[GGA-PBE] ordered Mo₀.₄W₀.₆ (space group C2/m): V/N = 15.9 Å³ per atom
[GGA-PBEsol] ordered Cd₀.₅Zn₀.₅S₀.₇₅Se₀.₂₅ (space group P3m1), (0001) biaxial strain, ε = +1.5%: V/N = 23.1 Å³ per atom
[rSCAN] CdAl₄O₇ (space group C2/c), ε_[100] = +2.4%, uniaxial (remark: doubtful): harmonic average of the effective mass of holes over crystal directions = 1.544 m_e
[PET-OMat-S (machine-learned potential)] PtNiGeSi (space group Pmn2₁), ε = +3% along [010], all other strain components zero: strain energy = 7.985 meV atom⁻¹, applied uniaxial stress (σ > 0 for tension) = 5.600 GPa
[GGA-PBE] ordered Ga₀.₈Al₀.₂As (space group I4̄m2): aggregate compressional wave velocity VP = 4.934 km s⁻¹, speed of sound (shear waves, polycrystal) = 2.916 km s⁻¹, Debye temperature from elastic wave velocities = 334.9 K
[MACE-MPA-0 (machine-learned potential)] Zr₄ZnPbC₂ (space group P6̄m2): elastic stiffness constant C44 = 49.74 GPa
[HSE06] zinc-blende GaSb: calculated energy gap = 0.72 eV [experimental value: band gap 0.7 eV (zincblende, 300 K)]
[r²SCAN+D3(BJ)-ATM] Ba₃Zr₂Te₇ (space group I4/mmm): DOS within ~0.4 eV of EF = 0.138 states/eV per atom
[SCAN] Sc₃Ga₅BAl₃N₁₂ (space group P31m), (101̄0) biaxial strain, ε = -3%: calculated lowest direct band-gap energy E_dir = 2.553 eV
[MACE-MPA-0 (machine-learned potential)] TaCrH (space group Amm2): K0 = 201 GPa
[GGA-PBEsol] ordered Sn₀.₁₂₅Ge₀.₇₅Si₀.₁₂₅ (space group R3m), (112̄0) biaxial strain, ε = +2%: DOS within ~0.2 eV of EF = 0.045 states/eV per atom, strain energy = 7.885 meV atom⁻¹, mean in-plane stress σ∥ (positive = tensile) = 2.662 GPa
[GGA-PBEsol] 2H-Si₀.₅Ge₀.₅, (112̄0) biaxial strain, ε = +2.4%: lowest optical-branch frequency at the BZ center (negative for an imaginary mode) = 70.74 cm^-1
[r²SCAN] Fe₂Co₃Ni₃ (space group P4mm), ε_[001] = +1%, uniaxial: DOS within ~0.2 eV of EF = 0.613 states/eV per atom, DOS spin polarization near EF = -58.91 %, largest atomic spin magnetic moment = 2.984 μB
[rVV10] SnMo₃Te₈ (space group Pmm2): DOS within ~0.4 eV of EF = 0.452 states/eV per atom
[GGA-PBE] wurtzite CdSe, pressurized to 2 GPa: V/N = 28.6 Å³ per atom [experimental value: CdSe (P63mc) at ambient pressure: volume 28.05 Å³/atom (diffraction)]
[r²SCAN+rVV10] TlHg₃ (space group Pm3̄m) (remark: doubtful): mean magnitude of the group velocity on the Fermi surface = 12.19 10⁵ m/s
[HSE06] BaGaSnH (space group P3m1): calculated energy gap = 0.69 eV
[GGA-PBEsol] La₂Co₃ (space group Cmce), (001) biaxial strain, ε = +2%: cell length a = 4.786 Å, b lattice parameter = 10.33 Å, c = 7.380 Å, crystallographic density Dx = 8.276 g cm⁻³, average distance from each atom to its closest neighbor = 2.567 Å, shortest La nearest-neighbour distance = 2.826 Å [experimental value: La2Co3 (Cmce): a = 4.853, b = 10.35, c = 7.801 Å (diffraction, on the paper's own axes)]
[GGA-PBE] Ga₅AlAs₆ (space group P3m1), ε_[11̄00] = +1.6%, uniaxial: calculated energy gap = 0.21 eV
[PET-MAD-S 1.6 (machine-learned potential)] hexagonal La₂O₃ (space group P3̄m1): V/N = 16.3 Å³ per atom [experimental value: La2O3 (Ia-3): volume 18.62 Å³/atom (diffraction)]
[rSCAN] TaW2MoSe8 (space group P-6m2) (remark: doubtful: it includes the strain energy of another functional's geometry): formation energy from the elements = -0.70 eV atom⁻¹
[AM05] ZrSiC₂ (space group P3m1) (remark: doubtful: it includes the strain energy of another functional's geometry): formation energy from the elements = -0.02 eV atom⁻¹
[GGA-PBEsol] tetragonal ZrO₂, pressurized to 2 GPa: calculated energy gap = 3.96 eV [experimental value: ZrO2 (tetragonal, P42/nmc) at ambient pressure: band gap 5.8 eV]
[GGA-PBE] ordered PbSnS₁.₂Te₀.₈ (space group Cm), (100) biaxial strain, ε = -1.2%: V/N = 29.8 Å³ per atom
[r²SCAN] tetragonal GeO₂, (100) biaxial strain, ε = +2%: c = 2.936 Å, crystallographic density Dx = 6.082 g cm⁻³, average distance from each atom to its closest neighbor = 1.903 Å, shortest Ge nearest-neighbour distance = 1.903 Å, first-shell Ge bond distance (max.) = 1.911 Å, lattice strain perpendicular to the (100) planes = -2.070 % [experimental value: unstrained GeO2 (tetragonal, P42/mnm): a = 4.4, c = 2.9 Å, density 6.239 g/cm³ (298 K)]
[r²SCAN+rVV10] LaAg (space group Pm3̄m): DOS within ~0.2 eV of EF = 0.843 states/eV per atom, mean magnitude of the group velocity on the Fermi surface = 5.368 10⁵ m/s
[LDA] CuP₂ (space group P2₁/c) (remark: doubtful): harmonic average of the effective mass of holes over crystal directions = 0.358 m_e
[GGA-PBEsol] La₂YLuO₆ (space group P3m1): V/N = 14.3 Å³ per atom
[GGA-PBEsol] ordered Zr₀.₂₅Ti₀.₇₅Si₀.₅Ge₀.₅ (space group Pm), (001) biaxial strain, ε = -0.5%: DOS within ~0.2 eV of EF = 0.371 states/eV per atom, strain energy = 0.810 meV atom⁻¹, mean in-plane stress σ∥ (positive = tensile) = -1.280 GPa
[r²SCAN] luberoite (Pt₅Se₄): cell length a = 6.614 Å, b lattice parameter = 4.658 Å, c = 11.21 Å, crystallographic density Dx = 12.68 g cm⁻³, average distance from each atom to its closest neighbor = 2.449 Å, lattice parameter β (conventional cell) = 101.6 deg [experimental value: a = 6.584, b = 4.602, c = 11.1 Å (single crystal, X-ray diffraction, on the paper's own axes), density 12.79 g/cm³ (luberoite, measured specific gravity, synthetic)]
[BLYP] cubic elpasolite Cs₂LiLaBr₆: V/N = 40.0 Å³ per atom
[rev-vdW-DF2] GeSb2S4 (space group R3m), +1.5% uniaxial strain along [11-20]: V/N = 23.3 Å³ per atom